First-principles data

In experiments on CsPb0.5Sn0.5I3 (alloy, Pnma), the band gap is 1.34 eV (film, optical absorption).
Q: What does LDA give for cesium lead tin iodide (Cs2PbSnI6) (space group P4/m) (at p = 4 GPa) (remark: doubtful: the gap is so narrow that the bands may be crossed or inverted)?
A: The calculated minimum direct energy gap is 0.044 eV.

Q: What does PBEsol give for tantalum niobium nitride (TaNbN2) (space group C2/m) ((001) plane strained biaxially by -1.5%)?
A: The mean atomic volume is 10.2 A^3/atom.

Task: estimate the PBEsol result for tantalum niobium oxide (TaNbO4) (space group P2_1/c) (uniaxial [100] strain of -3%).
Answer: D(E) averaged from about 0.4 eV below to about 0.4 eV above E_F 0.438 states/eV per atom, strain energy 5.808 meV/atom and σ (uniaxial, tension positive) -4.843 GPa

Experiment gives Al3Ni (Pnma) a Young's modulus of 143 GPa.
Q: What does EAM (force field) give for Al3Ni (space group Pm-3m)?
A: The shear modulus (VRH average) is 41.26 GPa, the Young's modulus E in the Hill approximation is 108.6 GPa, the elastic stiffness constant C11 is 138.2 GPa, the elastic stiffness constant C12 is 78.55 GPa, the elastic stiffness constant C44 is 51.29 GPa and the isotropic Poisson ratio (VRH) is 0.316.

Task: estimate the PBEsol result for GeCO4 (space group P4/nbm) (remark: doubtful: it includes the strain energy of another functional's geometry).
Answer: heat of formation -0.82 eV per atom

Q: What does PET-OMAD-S (machine-learned potential) give for zinc-blende SiGe (space group F-43m)?
A: The ΔE (vs. I-4m2 phase) is -205.3 meV/atom.

Q: What does PBEsol give for barium zirconium titanium oxide (Ba2ZrTiO6) (space group P4mm) ((001) in-plane biaxial strain of +3%, no out-of-plane cell relaxation) (remark: without LO-TO splitting)?
A: The highest optical phonon frequency at Γ is 663 cm⁻¹.

Q: What does HSE06@PBE give for magnesium zinc oxide (Mg5ZnO6) (space group C2/m)?
A: The calculated band gap is 5.48 eV.

Task: estimate the PBE result for lithium tantalum niobium oxide (Li2TaNbO6) (space group R3) (sheared by +2.25% between the [11-20] and [0001] axes).
Answer: orientationally averaged effective hole mass (harmonic average) 2.000 m_0, strain energy 1.105 meV/atom and τ 1.459 GPa

Task: estimate the PBE result for CuGaAsCl (space group I212121) (at 2 GPa).
Answer: electron effective mass m* 0.09 m_0

Q: What does SevenNet-l3i5 (machine-learned potential) give for molybdenum cobalt nickel silicide (MoCoNiSi6) (space group I4mm) (remark: without LO-TO splitting)?
A: The highest optical phonon frequency at Γ is 422 cm⁻¹.

Task: estimate the PBEsol result for CaZn2PSb (space group P3m1).
Answer: D(E) averaged from about 0.2 eV below to about 0.2 eV above E_F 0.053 states/eV per atom

Q: What does GW (G₀W₀@PBEsol) give for LiPF6 (lithium hexafluorophosphate) (space group R-3) ((0001) plane strained biaxially by +3%)?
A: The calculated band gap is 12.59 eV.

Q: What does PBE give for AlN (aluminium nitride) (uniaxial [11-20] strain of +3.6%)?
A: The average strain perpendicular to the loading direction is -0.921 %.

Q: What does PBEsol give for Fe2SbTe (space group P-6m2) (uniaxial [0001] strain of +0.8%)?
A: The mean atomic volume is 16.9 A^3/atom.

Task: estimate the PBEsol result for Ge3Si3N8 (space group R3) (uniaxial [0001] strain of -1.2%).
Answer: strain energy 2.023 meV/atom and σ (uniaxial, tension positive) -5.094 GPa